Computed values

According to vdW-DF-C09, α-PbO (P4/nmm) has a V/N of 20.0 Å³/atom. Experimentally, it has a volume of 19.83 Å³/atom (295 K, diffraction).
At the DFT (PBEsol) level, Bi4P4TeS5 (P2/m) shows a V/N of 23.9 Å³/atom.
According to optB88-vdW, Cu2WS4 (P-42m) has a V/N of 22.4 Å³/atom.
According to DFT (PBE), wurtzite CdS (P63mc) has a V/N of 25.9 Å³/atom. Measurements on CdS (P63mc) find a volume of 25.12 Å³/atom (diffraction).
According to r2SCAN+D3(BJ)-ATM, K2La2ZrSn3O12 (I4mm) has a V/N of 13.5 Å³/atom.
At the Stillinger-Weber (force field) level, ordered Zn0.25Hg0.75S (P-43m) shows a V/N of 23.8 Å³/atom.
At the r2SCAN meta-GGA level, Cs3P2Br7Cl2 (Cm) shows a V/N of 33.7 Å³/atom.
According to r2SCAN meta-GGA, Na3In2CoO6 (C2/m) has a V/N of 11.4 Å³/atom.
At the DFT (PBE) level, LaCuOSe (P4/nmm) shows a V/N of 18.4 Å³/atom. In the lab, LaCuOSe (P4/nmm) shows a volume of 18.19 Å³/atom (diffraction).
At the DFT (PBEsol) level, Y2AlSi2 (Immm) shows a V/N of 19.8 Å³/atom. As measured, Y2AlSi2 (Immm) has a volume of 20.17 Å³/atom (diffraction).
At the DFT (PBEsol) level, Sn5PbC2Ge4 (C2) shows a V/N of 24.3 Å³/atom.
At the WC level, La8Sn5Pb (I-4) shows a V/N of 32.8 Å³/atom.